Computed values

1. LiNi5 [R32], no spin: PBEsol a-axis length 4.239 Å, unit-cell edge length c 11.96 Å, density ρ 8.043 g/cm³, average distance from each atom to its closest neighbor 2.426 Å
2. TiAu4Zn3 [I41/amd]: PBEsol electronic density of states near the Fermi level (within about 0.4 eV) 0.551 states/eV per atom, configurational energy (P4/mmm ordering taken as zero) 16.01 meV atom⁻¹
3. Lu3O [P63/mcm]: HSE06 average volume per atom 22.1 Å³ per atom
4. Pt<sub>3</sub>Sn<sub>2</sub>SSe<sub>9</sub> [Cm, no. 8]: rMS-RPBEl calculated energy band gap 0.76 eV
5. ZnCdMg<sub>2</sub>O<sub>4</sub> [P3m1, no. 156], under biaxial strain of +2.4% in the (0001) plane: r²SCAN strain along the (0001) plane normal -2.900 %
6. C<sub>24</sub>H<sub>14</sub>N<sub>2</sub>O<sub>2</sub>S<sub>2</sub> [P2<sub>1</sub>/c, no. 14]: LDA average volume per atom 9.4 Å³ per atom; vs experiment: volume 10.27 Å³/atom (100 K, diffraction)
7. CeLaCd3Pb3 [P-4m2], -1.2% biaxial strain in the (100) plane: r²SCAN calculated energy band gap 0.00 eV
8. MgZnPb4Sn2Se4S4 [Pm], at 2 GPa: PBEsol a-axis length 7.075 Å, b-axis length 4.025 Å, unit-cell edge length c 13.44 Å, density ρ 7.069 g/cm³, average distance from each atom to its closest neighbor 2.725 Å, minimum first-shell coordination distance d<sub>min</sub> of Se 2.735 Å
9. D019 Fe<sub>3</sub>Ge, ε_[0001] = -1.2%, uniaxial: r²SCAN-L electronic density of states near the Fermi level (within about 0.2 eV) 0.562 states/eV per atom, spin polarization near E<sub>F</sub> -19.27 %, maximum atom-resolved spin moment 2.230 μ_B; vs experiment: unstrained Fe3Ge (hexagonal kagome, Mn3Sn type, P63/mmc): ordered moment 2 μB (for Fe)
10. ScY<sub>4</sub>LaO<sub>9</sub> [Cm, no. 8]: SevenNet-0 (machine-learned potential) lowest zone-center optical phonon frequency (negative if imaginary) 51.10 1/cm
11. Cu<sub>2</sub>LuMg [P4/mmm, no. 123]: r²SCAN+D4 formation energy per atom -0.12 eV atom⁻¹
12. Sr6LiMgIn4 [C2/m], -0.5% uniaxial strain along [100]: r²SCAN distance from indium to the furthest atom in its first coordination sphere 3.573 Å
13. Pt<sub>2</sub>CoSc<sub>3</sub> [P4/mmm, no. 123], under biaxial strain of +1.5% in the (001) plane: CHGNet 0.3.0 (machine-learned potential) elastic strain energy 0.425 meV atom⁻¹, mean biaxial stress (tension positive) 0.311 GPa
14. InTe (indium monotelluride), 2D slab, with the lattice vectors of InSe: HSE06@PBE calculated energy band gap 1.80 eV
15. BaP<sub>2</sub>O<sub>4</sub>H<sub>4</sub> [Ccce, no. 68], ε_[001] = -1%, uniaxial: HSE06+D3(BJ) calculated minimum direct energy gap 6.775 eV, hole conductivity effective mass (directional harmonic mean) 1.470 m₀
16. Y3TiN [Pm-3m]: PET-OMat-S (machine-learned potential) (remark: without LO-TO splitting) top zone-centre optical mode 327 1/cm
17. Co<sub>4</sub>P<sub>4</sub>Se<sub>3</sub>S [R3, no. 146]: GW (G₀W₀@PBEsol) calculated energy band gap 1.61 eV
18. C<sub>16</sub>H<sub>11</sub>N<sub>3</sub> [P-1, no. 2], under 3 GPa: r²SCAN+D3(BJ) average volume per atom 8.2 Å³ per atom; vs experiment: C16H11N3 (P-1) at ambient pressure: volume 9.89 Å³/atom (293 K, diffraction)
19. PbNi<sub>8</sub>Gd<sub>2</sub>Ge [Immm, no. 71]: PBEsol magnetization M 1.19 Bohr magnetons per atom
20. B<sub>3</sub>AlP<sub>3</sub>As [Pmm2, no. 25]: vdW-DF-cx (remark: doubtful: it includes the strain energy of another functional's geometry) formation energy per atom -0.23 eV atom⁻¹
21. Cd<sub>4</sub>SnS<sub>3</sub>Se<sub>2</sub> [C2/m, no. 12]: PET-OMat-S (machine-learned potential) average volume per atom 22.8 Å³ per atom
22. Ru4FeAl3 [P4/mmm], -2.25% uniaxial strain along [001]: PET-OMat-S (machine-learned potential) average volume per atom 13.2 Å³ per atom
23. A7 phosphorus [R-3m, no. 166], under biaxial strain of -1% in the (0001) plane: LDA reflectivity R(λ = 589 nm) 62.22 %, index of refraction at 589 nm 4.624, k at 589 nm 4.162, index of refraction at 193 nm 1.010, k at 193 nm 3.154; vs experiment: unstrained P (white, I-43m): refractive index 2.093 (at 657 nm)
24. C<sub>3</sub>H<sub>7</sub>PO<sub>2</sub> [P-1, no. 2], under 2 GPa: HSE06+D3 calculated energy band gap 5.38 eV